{"formula": "zinc-blende boron monoarsenide", "measured": "volume = 13.63 Å³/atom (diffraction)", "xc": "GFN1-xTB (tight binding)", "volume [Å³ per atom]": 13.1}
{"formula": "ordered Ge0.5Si2.5N4", "sg": "Pm", "case": "+2% biaxial strain in the (001) plane", "xc": "MACE-MPA-0+D3(BJ) (machine-learned potential)", "energy relative to the unstrained cell [meV/atom]": 11.34, "mean in-plane stress, positive in tension [GPa]": 8.242}
{"formula": "β-quartz germanium(IV) oxide", "sg": "P6222", "xc": "DFT (LDA)", "mean electron mass [electron masses]": 0.40}
{"formula": "ZrTi3NbN5", "sg": "I4mm", "case": "-1.2% biaxial strain in the (001) plane", "xc": "DFT-PBEsol", "density of states within about 0.2 eV of the Fermi level [states/eV per atom]": 0.355, "mean in-plane stress, positive in tension [GPa]": -9.266}
{"formula": "CuNi2Ti", "sg": "Fm-3m", "case": "on the lattice of TiNi2Au", "xc": "DFT-r2SCAN", "net moment [μB per atom]": 0.02}
{"formula": "Hf2PbBa3O9", "sg": "P4/mmm", "xc": "HSE06@PBE", "calculated smallest direct gap [eV]": 2.651}
{"formula": "WSnNa2O6", "sg": "R-3", "case": "+1.5% biaxial strain in the (0001) plane", "xc": "HSE06@PBE", "calculated smallest direct gap [eV]": 4.743}
{"formula": "SiSn", "sg": "F-43m", "xc": "DFT-r2SCAN", "volume [Å³ per atom]": 27.2}
{"formula": "AgCu2Zr", "sg": "Fm-3m", "xc": "MACE-MPA-0 (machine-learned potential)", "bulk modulus [GPa]": 113}
{"formula": "NiCoGeSi", "sg": "Pm", "case": "-2.4% uniaxial strain along [100], other dimensions held", "xc": "DFT-PBEsol", "calculated band gap [eV]": 0.00}
{"formula": "ordered HgS0.25Se0.75", "sg": "P3m1", "xc": "DFT-PBEsol", "remark": "without LO-TO splitting", "top optical phonon [cm⁻¹]": 246}
{"formula": "MnF2", "sg": "P42/mnm", "case": "on the lattice of NiF2", "measured": "unstrained MnF2 (rutile, P42/mnm): band gap = 9.0 eV", "xc": "DFT-r2SCAN", "calculated smallest direct gap [eV]": 3.043}
{"formula": "CaZrO3 (calcium zirconium trioxide)", "sg": "P4mm", "xc": "AM05", "remark": "without LO-TO splitting", "top optical phonon [cm⁻¹]": 591}
{"formula": "ordered Ge0.5Si0.5C", "sg": "P-6m2", "case": "+1.5% biaxial strain in the (0001) plane, other dimensions held", "xc": "PBE+D3(BJ)", "calculated band gap [eV]": 1.22}
{"formula": "ordered CdS0.5Se0.5", "sg": "P3m1", "xc": "DFT-PBEsol", "elastic constant C33 [GPa]": 88.52, "elastic constant C44 [GPa]": 13.62, "Poisson's ratio (Hill average)": 0.371, "longitudinal speed of sound in a polycrystal [km/s]": 3.840, "transverse speed of sound in a polycrystal [km/s]": 1.740, "elastic Debye temperature [K]": 195.9}
{"formula": "Al3As2Sb", "sg": "P3m1", "case": "+1.5% uniaxial strain along [0001], other dimensions held", "xc": "PET-MAD-S 1.6 (machine-learned potential)", "remark": "without LO-TO splitting", "top optical phonon [cm⁻¹]": 359}